Computed values

Co7Cu in R-3m, Ga substituting for Co (site 4 of 4), 3.57% Ga by r2SCAN → density of states within about 0.4 eV of the Fermi level 0.736 states/eV per atom, spin polarisation near the Fermi level -64.88 %, net spin moment of the cell 48.72 μB, largest spin moment on one atom 1.926 μB
Sn2PtS6 in C2/m, atomically thin sheet, 2 ML by rev-vdW-DF2 → hole mass (harmonic mean over directions) 1.105 m_e
Ba2N2F in C2/c by r²SCAN+SOC → density of states within about 0.2 eV of the Fermi level 0.369 states/eV per atom
HfWO4 (100) in I4_1md, 10.2 Å thick layer by r2SCAN → surface energy 1.2 J/m²
TeO2 (tellurium(IV) oxide) in Fdd2 by HSE06 → volume 16 Å³ per atom; vs measured: TeO2 (P41212): volume = 14.66 Å³/atom (diffraction)
Sr2La2O5 in Cmce, point defect Ba_La, sublattice concentration 1/8 by N12-SX (remark: doubtful: a hybrid seldom loses a moment, so this one has probably kept a false state from its start) → theoretical widest gap near the Fermi level 4.968 eV, theoretical gap between filled and empty levels 0.000 eV, net spin moment of the cell 0.000 μB, largest spin moment on one atom 0.001 μB
MoMnGaC (11-20) in P-3m1, 4.4 Å thick layer by HSE12 (remark: doubtful: it includes the strain energy of another functional's geometry) → surface energy 2.0 J/m²
Ba2SnTe3 in C2/c, (001) surface, 18.1 Å film by r2SCAN → electron affinity 2.2 eV
Sc4TiAs5 in I4/m by PET-OMat-S (machine-learned potential) → bulk modulus 90 GPa
Cs2RbNbOF5 in I4mm by PBEsol → lowest optical phonon at the zone centre (negative if imaginary) -46.57 cm⁻¹
BaAl2O4 in P6322, Pb substituting for Al, 25% Pb by r²SCAN+rVV10 → net spin moment of the cell 1 μB, largest spin moment on one atom 0.215 μB
FrPbCO3F (11-20) in P-6m2, 10.8 Å thick layer by r2SCAN (remark: doubtful: the cells may differ in a second way, such as a distortion that only some of them made, so their differences needn't come from the stated change) → theoretical band gap 3.9 eV